First-principles data

Compound & Symmetry & System & Method & Remark & Result & lab value \\
\hline
Rh8Ni & I4/mmm & (110) surface, 22.5 Å film & r2SCAN+rVV10 & - & electronic density of states near the Fermi level (within about 0.2 eV) 1.556 states/eV per atom & - \\
Ni$_4$ZnO$_5$ & Immm, orthorhombic & - & r2SCAN meta-GGA & not the ground state & magnetization M 0.80 μB/atom & - \\
Nb$_2$PtGa$_3$ & P6$_3$/mmc, hexagonal & (10-10) face, 8.9 Å slab & DFT (PBEsol) & - & electron work function 4.21 eV & - \\
SrMg$_4$Ag$_2$ & P4$_2$/mnm, tetragonal & (001) face, 6.8 Å slab & DFT (PBEsol) & - & surface energy 0.85 J/m^2 & - \\
RuPtNi2 & I-4m2 & (100) surface, 7.3 Å film & DFT (PBEsol) & - & surface energy 2.77 J/m^2 & - \\
Fe$_2$Pd$_3$Au & P4/mmm, tetragonal & (110) face, 7.7 Å slab & r2SCAN meta-GGA & - & electron work function 4.73 eV & - \\
LaRu & P6$_3$/mmc, hexagonal & (11-20) face, 7.3 Å slab & SOGGA & - & electron work function 3.16 eV & - \\
HfZr3STe7 & P3m1 & Y substituting for Hf, 1 in 4 & rev-vdW-DF2 & - & electronic density of states near the Fermi level (within about 0.4 eV) 0.259 states/eV per atom & - \\
HfZrC & P3m1, trigonal & N incorporated on the C sublattice, on 1 of 9 sublattice sites & DFT (PBEsol) & - & electronic density of states near the Fermi level (within about 0.4 eV) 0.781 states/eV per atom & - \\
Fe$_3$Si$_4$ & C2/m, monoclinic & - & r2SCAN+rVV10 & - & average volume per atom 13.0 Å3/atom & - \\
Mn3CoIr2Si6 & C2/m & - & DFT (PBEsol) & - & average volume per atom 11.4 Å3/atom & - \\
GeSiN$_2$O & Cc, monoclinic & (010) face, 11.3 Å slab & MS1 & doubtful: it includes the strain energy of another functional's geometry & surface energy 1.92 J/m^2 & - \\
In$_5$PAsSb$_3$ & Imm2, orthorhombic & (010) face, 4.5 Å slab & optPBE-vdW & - & E$_{vac}$ − E$_{CBM}$ 4.17 eV & - \\
Ni$_6$PtGe$_4$ & P3m1, trigonal & In incorporated on the Ge sublattice (site 1 of 4), on 1 of 12 sublattice sites & HISS & - & electronic density of states near the Fermi level (within about 0.4 eV) 0.279 states/eV per atom & - \\
Y$_6$SbTe$_3$S$_2$ & C2/m, monoclinic & neutral Y monovacancy (site 1 of 2), 36 atoms per supercell, pure elements as reference & DFT (PBEsol) & - & defect formation enthalpy ΔH$_f$ 1.60 eV & - \\
Sn$_2$Ge$_6$Se$_3$Te$_5$ & Pm, monoclinic & - & r2SCAN meta-GGA & - & formation energy per atom -0.12 eV/atom & - \\
HfTeH2 & R3m & (11-20) surface, 7.1 Å film & HSE06 hybrid DFT & - & calculated E$_g$^dir 1.782 eV & - \\
In$_3$S$_4$ & I4$_1$/amd, tetragonal & vanadium incorporated on the In sublattice (6-fold site), on 1 of 12 sublattice sites & DFT (PBEsol) & - & electronic density of states near the Fermi level (within about 0.4 eV) 0.328 states/eV per atom; spin polarisation in the vicinity of the Fermi level -10.49 %; net spin magnetic moment per cell 2.223 Bohr magnetons; largest local magnetic moment (spin contribution) 1.934 Bohr magnetons & - \\
Sc$_2$AlIn$_3$Te$_8$ & C2/m, monoclinic & - & DFT (PBEsol) & - & electronic density of states near the Fermi level (within about 0.4 eV) 0.392 states/eV per atom; E$_{mix}$ (ref. ScIn$_2$Te$_4$ and ScAl$_2$Te$_4$, both Imma) -5.906 meV atom⁻¹ & - \\
selenium (Se) & - & film with its surfaces parallel to the (001) planes, thickness: approx. 11 Å & rev-vdW-DF2 & - & lattice parameter a 3.835 angstrom; lattice parameter b 12.28 angstrom; ⟨d$_{NN}$⟩ 2.423 angstrom; out-of-plane distance between the outermost atoms 9.369 angstrom & - \\
Mn5Si3-type Zr$_5$Si$_3$ & - & Ta incorporated on the Zr sublattice (8-fold site), on 1 of 20 sublattice sites & r2SCAN meta-GGA & - & substitution energy 0.34 eV & - \\
Cu2InAlO4 & P2/m & N substituting for O (next to 1 Al, 1 Cu and 2 In), 1 in 16 & r2SCAN meta-GGA & - & net spin magnetic moment per cell 1 Bohr magnetons; largest local magnetic moment (spin contribution) 0.181 Bohr magnetons & - \\
barium metavanadate (BaV$_2$O$_6$) & C2/m, monoclinic & neutral O monovacancy (site 2 of 3), 27 atoms per supercell, pure elements as reference & DFT (PBEsol) & - & defect formation enthalpy ΔH$_f$ 4.38 eV & - \\
Pd$_2$AuBi$_4$ & R-3m, rhombohedral & (10-11) face, 11.8 Å slab & HSE06 hybrid DFT & doubtful & electronic density of states near the Fermi level (within about 0.2 eV) 0.242 states/eV per atom & - \\
Rb$_4$KF$_5$ & I4/m, tetragonal & (110) face, 12.4 Å slab & rev-vdW-DF2 & - & VBM depth below vacuum 5.56 eV & - \\
AuCu$_5$Sn$_6$ & R-3, rhombohedral & (11-20) face, 7.2 Å slab & r2SCAN+D3(BJ)-ATM+SOC & doubtful & electronic density of states near the Fermi level (within about 0.2 eV) 0.597 states/eV per atom & - \\
Cu$_2$Al$_3$ & P-3m1, trigonal & - & DFT (PBEsol) & - & electronic density of states near the Fermi level (within about 0.4 eV) 0.269 states/eV per atom & - \\
alpha-GeTe & R3m & Fe substituting for Ge, 12.5% Fe & DFT (PBEsol) & - & calculated energy gap between occupied and unoccupied states 0.000 eV & - \\
A15 V$_3$Pd & - & - & mBEEF & - & electronic density of states near the Fermi level (within about 0.4 eV) 1.267 states/eV per atom & - \\
Cu3Au-type Ni$_3$Sn & - & - & r2SCAN meta-GGA & - & lattice parameter a 3.691 angstrom; density ρ 9.731 g/cc; ⟨d$_{NN}$⟩ 2.610 angstrom; minimum nearest-neighbour distance 2.610 angstrom & a = 3.735 Å (diffraction) \\
Hf$_3$TiP$_4$ & P3m1, trigonal & (11-20) face, 9.0 Å slab & HSE06 hybrid DFT & doubtful: it includes the strain energy of another functional's geometry & surface energy 1.83 J/m^2 & - \\
Ca$_3$NbN$_3$ & Cmcm, orthorhombic & C incorporated on the N sublattice (6-fold site), on 1 of 12 sublattice sites & GAM & doubtful & net spin magnetic moment per cell 0.000 Bohr magnetons; largest local magnetic moment (spin contribution) 0.000 Bohr magnetons & - \\